Calculated properties

B3LYP gives hexaindium heptasulfide (P2_1/m) a unit-cell parameter a of 9.369 Å, a cell length b of 3.982 Å, a cell length c of 18.017 Å and a β angle of 102.65 deg. Experimentally, In6S7 (P21/m) has a = 9.088 Å (on the paper's own axes). vdW-DF-cx gives tetragonal TlInSe2 (I4/mcm) a unit-cell parameter a of 7.984 Å and a cell length c of 6.850 Å. When it is measured, a = 8.064, c = 6.833 Å (diffraction). PBE+D3 gives RbSb (P2_12_12_1) a unit-cell parameter a of 7.206 Å, a cell length b of 7.251 Å and a cell length c of 12.750 Å. As measured, it has a = 7.315, b = 7.197, c = 12.815 Å (on the paper's own axes). GGA-PBEsol gives tetragonal thallium indium ditelluride a unit-cell parameter a of 8.404 Å and a cell length c of 7.132 Å. In the lab, TlInTe2 (I4/mcm) shows a = 8.494 Å. AM05 predicts that Na3Si17 (Fd-3m) has a unit-cell parameter a of 14.692 Å. Experimentally, Na3Si17 (Fd-3m) has a = 14.712 Å (clathrate-II, 300 K, synchrotron powder XRD). HSE06+D3 gives PdCrO2 delafossite a unit-cell parameter a of 2.901 Å and a cell length c of 17.916 Å. Experimentally, it has a = 2.923, c = 18.093 Å (delafossite, 300 K, hexagonal setting, synchrotron X-ray powder diffraction). r2SCAN0 gives Ba2B10O17 (P-1) a unit-cell parameter a of 6.701 Å, a cell length b of 9.882 Å, a cell length c of 10.053 Å, a lattice angle α of 76.18 deg, a β angle of 82.78 deg and a γ of 72.90 deg. OFR2 predicts that Mg3Sb2 (P-3m1) has a unit-cell parameter a of 4.529 Å and a cell length c of 7.175 Å. Experiment gives it a = 4.582, c = 7.244 Å (hexagonal). r2SCAN+D3 gives BaSn2S5 (Pccn) a unit-cell parameter a of 6.670 Å, a cell length b of 10.690 Å and a cell length c of 11.367 Å. Measurements on BaSn2S5 (Pccn) find a = 6.674, b = 10.607, c = 11.394 Å (293 K, diffraction, on the paper's own axes). r²SCAN predicts that K3SmGa3B12S12I (P6_322) has a unit-cell parameter a of 12.940 Å and a cell length c of 9.311 Å. Experiment gives K3SmGa3B12S12I (P6322) a = 12.921, c = 9.318 Å (293 K, diffraction). PBE+D3 gives CsLiSO4 (Pnma) a unit-cell parameter a of 8.691 Å, a cell length b of 5.466 Å and a cell length c of 9.608 Å. In experiments on it, a = 8.82, b = 5.456, c = 9.456 Å (diffraction, on the paper's own axes). optB88-vdW predicts that B1 thorium monocarbide has a unit-cell parameter a of 5.356 Å. Experiment gives it a = 5.346 Å (fcc). revPBE+D3 predicts that CeNiC2 (Amm2) has a unit-cell parameter a of 3.749 Å, a cell length b of 4.509 Å and a cell length c of 5.959 Å. In the lab, it shows a = 3.874, b = 4.546, c = 6.159 Å (orthorhombic Amm2, 293 K, single crystal XRD, on the paper's own axes). rVV10 predicts that lutetium monosilicide (Cmcm) has a unit-cell parameter a of 4.163 Å, a cell length b of 10.287 Å and a cell length c of 3.765 Å. When it is measured, a = 4.15, c = 3.75 Å (on the paper's own axes). vdW-DF2 gives vaesite (nickel disulfide) a unit-cell parameter a of 5.905 Å. In experiments on it, a = 5.68 Å (cubic). r2SCAN+D4 gives La2MgTiO6 (P21/c) a unit-cell parameter a of 5.547 Å, a cell length b of 5.572 Å, a cell length c of 9.601 Å and a β angle of 125.21 deg. In the lab, it shows a = 5.564 Å (powder XRD, on the paper's own axes). revTPSS gives chalcopyrite TlCuSe2 a unit-cell parameter a of 5.893 Å and a cell length c of 11.868 Å. In the lab, TlCuSe2 (I-42d) shows a = 5.832, c = 11.63 Å (chalcopyrite). GGA-PBE gives rock-salt barium monoxide a unit-cell parameter a of 5.571 Å. When BaO (Fm-3m) is measured, a = 5.52 Å (powder, X-ray diffraction). vdW-DF-cx predicts that NaAsS2 (P21/c) has a unit-cell parameter a of 5.809 Å, a cell length b of 11.332 Å, a cell length c of 5.556 Å and a β angle of 92.39 deg. optB88-vdW predicts that rhenium tetraboride (P6_3/mmc) has a unit-cell parameter a of 2.943 Å and a cell length c of 10.837 Å. In the lab, it shows a = 2.93, c = 10.815 Å (hexagonal, puckered boron layers linked by B2 dumbbells, 300 K, synchrotron powder XRD). revPBE predicts that B1 magnesium sulphide has a unit-cell parameter a of 5.270 Å. Experiment gives MgS (Fm-3m) a = 5.2 Å (cubic, 298 K). revTPSS gives Bi4GeTe7 (P-3m1) a unit-cell parameter a of 4.346 Å and a cell length c of 24.517 Å. Experimentally, it has a = 4.36 Å (GeSb4Te7 type, trigonal). vdW-DF3-opt2 predicts that gadolinium calcium oxyborate (Cm) has a unit-cell parameter a of 8.064 Å, a cell length b of 15.998 Å, a cell length c of 3.540 Å and a β angle of 101.16 deg. Experimentally, Ca4GdO(BO3)3 (Cm) has a = 8.105, b = 16.032, c = 3.56 Å (295 K, powder XRD, on the paper's own axes). r2SCAN+D4 predicts that A-lanthana has a unit-cell parameter a of 3.929 Å and a cell length c of 6.097 Å. When it is measured, a = 3.938, c = 6.128 Å (hexagonal A-type). RPBE gives Mn2Mo3O8 (P6_3mc) a unit-cell parameter a of 5.863 Å and a cell length c of 10.423 Å. Measurements on it find a = 5.799, c = 10.268 Å (diffraction). r2SCAN0 gives alpha-SnO (P4/nmm) a unit-cell parameter a of 3.771 Å and a cell length c of 4.982 Å. In the lab, it shows a = 3.796 Å (litharge type (B10)). AM05 predicts that C15 CsBi2 has a unit-cell parameter a of 9.652 Å. Measurements on it find a = 9.746 Å (C15). r2SCAN+D3 predicts that manganese bismuth telluride (R-3m) (remark: D3 may have made this false) has a unit-cell parameter a of 4.307 Å and a cell length c of 41.698 Å. Experiment gives it a = 4.334, c = 40.931 Å (room-temperature powder XRD). r²SCAN predicts that iridarsenite (iridium diarsenide) (P2_1/c) has a unit-cell parameter a of 6.091 Å, a cell length c of 6.190 Å and a β angle of 112.92 deg. Measurements on it find a = 6.055, b = 6.072, c = 6.159 Å (powder, on the paper's own axes). r²SCAN gives LaAl (Cmcm) a unit-cell parameter a of 9.461 Å, a cell length b of 7.787 Å and a cell length c of 5.762 Å. r²SCAN predicts that B2 ScIr has a unit-cell parameter a of 3.214 Å. As measured, it has a = 3.205 Å (CsCl type). vdW-DF3-opt2 predicts that strontium hydroxide (Pnma) has a unit-cell parameter a of 9.821 Å, a cell length b of 3.895 Å and a cell length c of 6.005 Å.